First-principles data

- anti-ThCr2Si2-type La2BiO2, (001) plane strained biaxially by +1.6%, remaining dimensions unchanged: revTPSS mean density of states in a window of roughly ±0.2 eV centred on EF 0.163 states/eV per atom
- shandite-type Ni3In2Se2, -1.5% biaxial strain parallel to (11-20): r2SCAN+rVV10 mean density of states in a window of roughly ±0.2 eV centred on EF 0.487 states/eV per atom, E_strain 3.662 meV/atom, mean biaxial stress (tension positive) -2.348 GPa
- BaScZn (P4/mmm): DFT-LDA mean density of states in a window of roughly ±0.2 eV centred on EF 1.299 states/eV per atom
- Ti3Mg2 (R-3m): PBEsol+SOC mean density of states in a window of roughly ±0.2 eV centred on EF 1.301 states/eV per atom, largest single-site spin moment (m_max) 0.724 μ_B, maximum absolute m_orb over all atomic sites 0.014 μ_B
- Cd2Au3Si (R-3m): GGA-PBEsol mean density of states in a window of roughly ±0.2 eV centred on EF 0.333 states/eV per atom
- Y2Fe2Ga (Immm): HSE mean density of states in a window of roughly ±0.2 eV centred on EF 0.385 states/eV per atom, spin polarisation in the vicinity of the Fermi level -14.28 %, largest single-site spin moment (m_max) 3.026 μ_B
- MoAs (P-6m2): HSEsol+SOC mean density of states in a window of roughly ±0.2 eV centred on EF 0.325 states/eV per atom, average Fermi velocity 7.077 10⁵ m/s
- PtSn2 (Pnnm): GGA-PBEsol mean density of states in a window of roughly ±0.2 eV centred on EF 0.466 states/eV per atom, intraband plasma frequency ωp (isotropic average) 5.947 eV, orientation-averaged ρλ product 11.66 10⁻¹⁶ Ω m²
- W4MoC4 (I4/m): r2SCAN+rVV10 mean density of states in a window of roughly ±0.2 eV centred on EF 0.543 states/eV per atom
- BaHfRuAs2 (I-4m2), on the lattice of BaTaRuAs2: optB86b-vdW mean density of states in a window of roughly ±0.2 eV centred on EF 0.526 states/eV per atom
- ScTi2N (Cmmm): DFT-LDA mean density of states in a window of roughly ±0.2 eV centred on EF 0.845 states/eV per atom, average Fermi velocity 2.734 10⁵ m/s
- Y3GaSe2 (Immm), (001) plane strained biaxially by +2%, remaining dimensions unchanged: HSE mean density of states in a window of roughly ±0.2 eV centred on EF 0.170 states/eV per atom, E_strain 9.793 meV/atom, mean biaxial stress (tension positive) 3.072 GPa
- SrMg2PtCd (I4mm), on the lattice of SrMg2PtIn: r²SCAN mean density of states in a window of roughly ±0.2 eV centred on EF 0.473 states/eV per atom, intraband plasma frequency ωp (isotropic average) 5.104 eV, free-carrier plasma energy in the ab plane 5.119 eV, Drude plasma energy ħω_p along the c axis 5.074 eV, orientation-averaged ρλ product 14.40 10⁻¹⁶ Ω m², ρ0λ within the basal plane 13.98 10⁻¹⁶ Ω m²
- MnCo2Al (Fm-3m): DFT-LDA (remark: doubtful: the average over energy may be far from the value at the Fermi level itself, and can even change the other way) mean density of states in a window of roughly ±0.2 eV centred on EF 0.500 states/eV per atom
- γ′-Ni3Al (Pm-3m), -1% uniaxial strain along [001]: r²SCAN mean density of states in a window of roughly ±0.2 eV centred on EF 0.557 states/eV per atom, average Fermi velocity 3.157 10⁵ m/s, spin polarisation in the vicinity of the Fermi level -62.70 %, largest single-site spin moment (m_max) 0.350 μ_B, E_strain 0.525 meV/atom, uniaxial stress (tension positive) -1.478 GPa; vs observed: unstrained Ni3Al (cubic Cu3Au type (L1_2), Pm-3m): ordered moment = 0.075 μB (for Ni, magnetisation)
- Zr2WN3 (Immm): r²SCAN mean density of states in a window of roughly ±0.2 eV centred on EF 0.368 states/eV per atom